Simulation summary

CaSrTi2O6 (P4/mmm) by rigid-ion Morse (force field) => volume 11.7 Å^3/atom
zinc silicon nitride (ZnSiN2) (P3m1), +1% [0001] uniaxial strain by LDA => calculated band-gap energy 1.08 eV
Co3ZnCr2O8 (C2) by PBE+U => largest local magnetic moment (spin contribution) 2.680 μB
Fe2MnNi (P2/m) by SevenNet-l3i5 (machine-learned potential) => lowest optical phonon frequency at Γ (imaginary shown as negative) 109.5 cm-1
SnSiO4 (P-6m2) by HSE06 => calculated minimum direct energy gap 4.879 eV
PdAuBi8 (C222), -0.75% [010] uniaxial strain by PBEsol => electronic density of states near the Fermi level (within about 0.2 eV) 0.570 states/eV per atom, elastic strain energy 0.331 meV/atom, uniaxial tensile stress (negative in compression) -0.418 GPa
W6CoPt (P4/mmm) by PBEsol => E_form 0.12 eV atom⁻¹
rutile MoO2 (P42/mnm) by SevenNet-0 (machine-learned potential) (remark: doubtful: it relaxed to a cell whose proportions differ from the given one's by over 8%) => volume 12.2 Å^3/atom; vs observed: volume = 11.02 Å³/atom (diffraction)